{"formula": "MoAg55Al8", "sg": "P4/mmm", "xc": "r2SCAN meta-GGA", "V/N [Å3/atom]": 17.0}
{"formula": "pyrochlore Hg2Ta2O7", "xc": "r2SCANh", "V/N [Å3/atom]": 13.0}
{"formula": "NaSbO2", "sg": "C2/c", "xc": "r2SCAN meta-GGA", "V/N [Å3/atom]": 17.8}
{"formula": "Sc3NbC3", "sg": "Pm-3m", "xc": "r2SCAN meta-GGA", "V/N [Å3/atom]": 13.6}
{"formula": "LiTiTa3N5", "sg": "C2/m", "xc": "r2SCAN meta-GGA", "V/N [Å3/atom]": 10.0}
{"formula": "Fe2Co", "sg": "P-3m1", "xc": "r2SCAN meta-GGA", "V/N [Å3/atom]": 11.4}
{"formula": "Ru3Al2", "sg": "I4/mmm", "xc": "r2SCAN meta-GGA", "V/N [Å3/atom]": 13.3}
{"formula": "CuFeS2", "sg": "I-42d", "xc": "r2SCAN meta-GGA", "V/N [Å3/atom]": 18.0, "experiment": "volume 18.22 Å³/atom (diffraction)"}
{"formula": "LiZn5V5O17(SO4)", "sg": "P1", "case": "no spin", "xc": "r2SCANh", "V/N [Å3/atom]": 11.8}
{"formula": "Ba2Cu5Si2", "sg": "C2/m", "xc": "r2SCAN meta-GGA", "V/N [Å3/atom]": 22.2}
{"formula": "Hf3SiO8", "sg": "I-42m", "xc": "r2SCAN meta-GGA", "V/N [Å3/atom]": 10.6}
{"formula": "BaTeSe", "sg": "Cc", "xc": "r2SCAN+rVV10", "V/N [Å3/atom]": 36.8}